orthorhombic NaLiO [Pnma] by DFT (r2SCAN) -> volume per atom 12 Å³ per atom
hexagonal NaBaP [P-62m], gap: HSE06, wavelength: 589, thickness: 500 by r²SCAN+rVV10 with independent particles and HSE06's gap -> difference in optical absorption threshold between polarizations 0.42 eV, linear absorption coefficient at a wavelength of 589 nm 4.47 per μm, maximum theoretical power conversion efficiency (PCE) of a solar absorber layer 500 nm thick 26.6 %, independent-particle electronic dielectric constant 7.28
tetragonal SrCo2BeSi [P4/nmm] by DFT (r2SCAN) -> computed VBM–CBM gap 0.0 eV
tetragonal ZrNb5Sn2 [P-4m2] by DFT-PBE -> shear modulus μ 27 GPa, Young's modulus E 76 GPa
CsCr2F6 [Imma] by DFT (r2SCAN) -> max. atomic moment 2.90 Bohr magnetons, saturation magnetic polarisation Js 0.57 T, magnitude of the spin polarization at the Fermi level 100 %
triclinic K7Si3C32F21 [P1] by r²SCAN+rVV10 -> shear modulus μ 41 GPa, Young's modulus E 102 GPa
wolframite indium tantalate by DFT (r2SCAN) -> fully quasi-harmonic mean linear thermal expansivity at room temperature computed with r2SCAN 4.1 ppm/K, fraction of the positive contribution to thermal expansion canceled by modes with negative Grüneisen parameters at room temperature (r2SCAN) 3 %
orthorhombic NaLa(CO3)2 [Pmc2_1] by hybrid DFT (HSE06) -> volume per atom 12 Å³ per atom
rhombohedral Li6Mg4O7 [R-3m] by PBEsol, quasi-harmonic to first order -> average linear thermal expansion coefficient at room temperature (PBEsol) 16.1 ppm/K, average αL (PBEsol, 300–1000 K) 19.7 ppm/K, thermodynamic Gruneisen parameter γth from PBEsol at room temperature 1.51
Cs3Na2Cl5 [P-4m2] by r²SCAN+rVV10 -> calculated density 3.24 g cm⁻³, cohesive energy (E_coh) 3.32 eV/atom
Bi3Mn2Sb3O14 [R-3m] by r²SCAN+U -> formation energy -1.7 eV/atom
orthorhombic GdAg2 [Imma] by r²SCAN+rVV10 -> calculated density 9.48 g cm⁻³, energy relative to the most stable decomposition products 10 meV per atom, cohesive energy (E_coh) 3.78 eV/atom, DOS at the Fermi level 0.57 per eV per atom
tetragonal KCo2P2 [I4/mmm] by DFT (r2SCAN) -> formation energy -0.6 eV/atom
rhombohedral MnSb2F12 [R-3] by r²SCAN+U -> max. atomic moment 4.29 Bohr magnetons, saturation magnetic polarisation Js 0.00 T, lowest energy among non-FM spin configurations, referenced to FM -1.2 meV per magnetic atom
LiNdSe2 [I41/amd] by hybrid DFT (HSE06) (remark: 4f levels left out) -> computed VBM–CBM gap 2.2 eV
tetragonal V2Ga5 [P4/mbm] by DFT-PBE -> volume per atom 15 Å³ per atom; vs measured: volume 15.47 Å³/atom (diffraction)